Simulation summary

CrGe<sub>2</sub>Si<sub>2</sub>W in Amm2, +1% biaxial strain in the (001) plane
functional: DFT (PBE)
remark: doubtful
density of states within about 0.2 eV of the Fermi level: 0.172 states/eV per atom

ordered AlSb<sub>0.5</sub>As<sub>0.5</sub> in Ima2
functional: PET-OMAD-S+D3(BJ) (machine-learned potential)
volume: 25.1 Å³/atom

molybdenum selenide (MoSe<sub>2</sub>), nanosheet, -1.5% biaxial strain in its plane
functional: DFT (PBE)
energy relative to the unstrained cell: 6.517 meV/atom
mean in-plane stress, positive in tension: -2.140 N/m

RbAlO2 in Pna21, -2% biaxial strain in the (001) plane
functional: SevenNet-l3i5+D3(BJ) (machine-learned potential)
volume: 15.4 Å³/atom
measured: unstrained RbAlO2 (Fd-3m): volume 15.47 Å³/atom (diffraction)

MgPb<sub>2</sub>S<sub>2</sub>Se in P-3m1
functional: DFT (PBE)
lowest optical phonon at the zone centre (negative if imaginary): 48.37 cm⁻¹

lanthanum platinum oxide (La<sub>2</sub>Pt<sub>2</sub>O<sub>7</sub>) in Fd-3m
functional: DFT (PBE)
calculated smallest direct gap: 1.182 eV

As<sub>3</sub>BiCu<sub>4</sub>S<sub>4</sub> in Pm, +0.8% biaxial strain in the (001) plane
functional: RPBE+D3
remark: doubtful: the average over energy may be far from the value at the Fermi level itself, and can even change the other way
density of states within about 0.4 eV of the Fermi level: 0.122 states/eV per atom

ordered Hf<sub>0.5</sub>Zr<sub>0.5</sub>Se<sub>2</sub> in R-3m
functional: DFT (PBE)
density of states at the Fermi level: 0.273 states/eV per atom

Cd<sub>4</sub>Mg<sub>2</sub>S<sub>5</sub>Te in P3m1
functional: PET-MAD-S 1.6+D3(BJ) (machine-learned potential)
lowest optical phonon at the zone centre (negative if imaginary): 25.89 cm⁻¹

intermetallic Li<sub>3</sub>Al<sub>5</sub> in P2/m
functional: DFT (r2SCAN)
calculated band gap: 0.00 eV

RuCo7 in Amm2, +1% uniaxial strain along [010]
functional: SevenNet-l3i5 (machine-learned potential)
energy relative to the unstrained cell: 0.980 meV/atom
uniaxial stress, positive in tension: 2.743 GPa

Na4SiCS6 in C2
functional: PBE0@PBE
calculated smallest direct gap: 3.521 eV